Task: estimate the PBE result for a two-dimensional structure of HfSeS [P3m1] (2-layer).
Answer: ionization potential 5.72 eV

Q: What does PBE give for the (001) surface of CrB-type CaSi (d_slab = 7.7 Å)?
A: The E_surf is 0.87 J/m^2.

Q: What does PBEsol give for FeB-type TiSi [Pnma] (remark: doubtful: it includes the strain energy of another functional's geometry)?
A: The E_form is -0.85 eV per atom.
Measurements on it find a formation enthalpy of -39.2 kcal/mol (298 K).

Task: estimate the PBE result for Ga substituting for Ge in GeSSe [Cc] (25% Ga).
Answer: total spin magnetic moment of the cell 1 Bohr magnetons and maximum atom-resolved spin moment 0.187 Bohr magnetons

Q: What does PBEsol give for Al2BiLaO6 [R3]?
A: The E_form is -2.83 eV per atom.

Task: estimate the WC result for a neutral N-site vacancy (VN) in In3NPSb [P3m1] (supercell size: 24 atoms).
Answer: DOS near EF (about ±0.4 eV) 0.282 states/eV per atom

Q: What does rev-vdW-DF2 give for PdTa2S6 [C2/m]?
A: The unit cell dimension a is 11.84 Å, the cell length b is 3.265 Å and the c is 9.971 Å.
As measured, it has a = 11.787, b = 3.272, c = 9.971 Å (diffraction, on the paper's own axes).

Q: What does LDA give for a two-dimensional structure of β-GaS (4-layer)?
A: The E_vac − E_CBM is 4.26 eV.

Task: estimate the PBEsol result for the (010) surface of ordered Si0.75Ge0.25 [Cc] (10.0 Å film with H-terminated surfaces).
Answer: theoretical minimum direct band gap 0.148 eV

Q: What does AM05 give for the (111) surface of Si-I (15.8 Å film with H-terminated surfaces)?
A: The E_vac − E_CBM is 3.79 eV.

Task: estimate the rSCAN result for Si6Ge3CSn2 [Cm] (remark: doubtful: it includes the strain energy of another functional's geometry).
Answer: energy relative to the composition-weighted average of Si3Ge2Sn and Si3C2Sn in their Cm forms 60.38 meV atom⁻¹

Q: What does PBE give for the (100) surface of InTe-I (d_slab = 12.9 Å)?
A: The theoretical bandgap energy is 0.38 eV.
Experiment gives bulk InTe (I4/mcm) a band gap of 0.22 eV (polycrystal, optical absorption).

Task: estimate the RPBE result for the (100) surface of Mn2Fe2Co [C2/m] (17.2 Å film).
Answer: DOS near EF (about ±0.2 eV) 1.165 states/eV per atom, spin polarization P close to the Fermi level 24.83 % and maximum atom-resolved spin moment 3.348 Bohr magnetons

Task: estimate the PBEsol result for a neutral In-site vacancy (VIn) in InAgSTe [R3m] (supercell size: 28 atoms).
Answer: DOS near EF (about ±0.4 eV) 0.417 states/eV per atom

Q: What does PBEsol give for the (100) surface of D022 Al3Nb (d_slab = 5.7 Å)?
A: The E_surf is 2.20 J/m^2.

Q: What does PBE+D3(BJ) give for Br at a substitutional site (BrSe) in Se [P3121] (11.1% Br-doped)?
A: The c is 5.166 Å, the ⟨dNN⟩ (dopant site, 2-fold coordination) is 2.903 Å and the ΔV_atom/V_atom is 3.788 %.

Task: estimate the PBEsol result for the (100) surface of SnCu2Ag [Pmn21] (d_slab = 4.4 Å).
Answer: average distance from each atom to its closest neighbor 2.613 Å, film thickness t from the outermost nuclear positions 2.663 Å and separation of the closest pair of atoms 2.528 Å

Task: estimate the r2SCAN result for AuLuGe [P63mc] (remark: doubtful).
Answer: DOS near EF (about ±0.2 eV) 0.113 states/eV per atom

Q: What does PBE give for O incorporated on the N sublattice (ON) (site 2 of 2) in Ti4CN3 [P4/mmm] (site fraction 1/12)?
A: The unit cell dimension a is 3.020 Å, the c is 8.555 Å, the ⟨dNN⟩ (dopant site, 6-fold coordination) is 2.226 Å and the ΔV_atom/V_atom is 0.348 %.

Q: What does HSE06 give for the (010) surface of ordered In0.8Al0.2P0.6Sb0.4 [Cm] (d_slab = 8.5 Å)?
A: The theoretical minimum direct band gap is 1.682 eV.

Task: estimate the PBEsol result for the (001) surface of rock-salt InN [Fm-3m] (d_slab = 9.4 Å).
Answer: DOS near EF (about ±0.2 eV) 0.092 states/eV per atom

Q: What does PBE+D3(BJ) give for Mo2WS3Se3 [Cm]?
A: The direction-averaged hole mass mh (harmonic mean) is 0.745 m₀.

Q: What does PW91 give for a neutral H interstitial defect (H_i) in Nb3Ta2CN4 [Cm] (30-atom cell, μi = μi(pure element)) (remark: doubtful: it includes the strain energy of another functional's geometry)?
A: The E_f is 0.17 eV.

Q: What does r2SCAN+D3(BJ) give for Ga4SbAs3 [P-43m] (remark: doubtful: it includes the strain energy of another functional's geometry)?
A: The energy relative to the composition-weighted average of GaAs and GaSb in their F-43m forms is 27.20 meV atom⁻¹.